Formula	Space group	System	Theory	Remark	Result	measured
(110) B2 AlPt surface	-	6.5 Å film	GGA-PBEsol	-	mean distance to the nearest neighbour 2.596 Å; distance between the film's outermost nuclei 4.446 Å; shortest distance between two atoms 2.537 Å	-
triclinic Al9Ga3N2O16	P1	far pair	r2SCAN+D3(BJ)	-	net spin moment of the cell 2 μB; largest spin moment on one atom 0.611 μB	-
CuPt-type As2GaIn	-	Pb-for-Ga substitution, 1 in 7	GGA-PBE	-	substitution energy 1.11 eV	-
(001) monoclinic BCsSe3 surface	P21/c	6.1 Å film	HSE06@PBE	-	electron affinity 2.57 eV	-
tetragonal CaO6PbSnSr	I-4	-	GGA-PBEsol	doubtful	hole mass (harmonic mean over directions) 1.711 m_e	-
TiPt3Si3Ge	Pm	-	LDA	doubtful: it includes the strain energy of another functional's geometry	formation energy -0.61 eV/atom	-
orthorhombic AlAsGaP	Pmm2	neutral As self-interstitial, 32-atom cell	GGA-PBEsol	-	largest shift of a host atom 1.334 Å	-
rhombohedral Pb2SSe	R-3m	-	GGA-PBEsol	-	lattice constant a 4.238 Å; lattice constant c 20.75 Å; density 8.109 g/cm³; mean distance to the nearest neighbour 2.977 Å; shortest distance between two atoms 2.958 Å	-
quartz (O2Si)	P3221	(0001) surface, 9.1 Å film	PBE+D3	doubtful: it includes the strain energy of another functional's geometry	surface energy 2.35 J/m2	O2Si (quartz, P3121): mean surface energy = 0.78 J/m² (powder)
LuCu5	F-43m	neutral Cu vacancy (16-fold site), 24-atom cell, Cu-rich	PET-MAD-S 1.6 (machine-learned potential)	-	formation energy 1.23 eV	-
RuIr	P-6m2	-	PET-MAD-S 1.6 (machine-learned potential)	-	formation energy -0.04 eV/atom	-
orthorhombic MoSi8W3	Cmmm	Al-for-Si substitution (next to 1 Mo, 5 Si and 4 W), 1 in 24	GGA-PBE	-	substitution energy 0.07 eV	-
InP	-	(110) surface slab, about 8 Å thick, with Sb for the outermost P	HSE06@PBE	-	electron affinity 3.41 eV	-
hexagonal CaCuP	P63/mmc	-	r²SCAN	-	lattice constant a 4.013 Å; lattice constant c 7.903 Å	a = 4.055 Å (X-ray diffraction)
orthorhombic CdMgO4Zn2	Amm2	-	GGA-PBE	doubtful	static dielectric constant 9.5	-
rhombohedral Hf2N5Zr3	R-3m	-	PET-MAD-S 1.6 (machine-learned potential)	-	bulk modulus 212 GPa	-
orthorhombic Cs2MnS2	Ibam	-	PBEsol+U	-	largest spin moment on one atom 4.311 μB	-
orthorhombic CdHgTe3Zn	Imm2	-	LDA	doubtful: it includes the strain energy of another functional's geometry	formation energy -0.29 eV/atom	-
SnGe5Si10	P1	-	PET-OMAD-S (machine-learned potential)	-	longitudinal speed of sound in a polycrystal 6.041 km/s; transverse speed of sound in a polycrystal 3.435 km/s; elastic Debye temperature 408.6 K	-
(11-20) rhombohedral Ag2BiLi4Pb surface	R3m	11.8 Å film	GGA-PBEsol	-	surface energy 0.64 J/m2	-
rhombohedral C2VWZr	R3m	-	r²SCAN	-	density of states within about 0.2 eV of the Fermi level 0.295 states/eV per atom	-
rhombohedral HfO3Sn	R-3	-	rev-vdW-DF2	-	electron effective mass 0.98 m_e	-
rhombohedral Al4As2PSb	R3m	neutral Al-on-Sb antisite defect, 32-atom cell	GGA-PBEsol	doubtful	net spin moment of the cell 0.216 μB; largest spin moment on one atom 0.017 μB	-
(100) tetragonal AsIn3Sb2 surface	I-4m2	4.5 Å film	WC	-	electron affinity 3.88 eV	-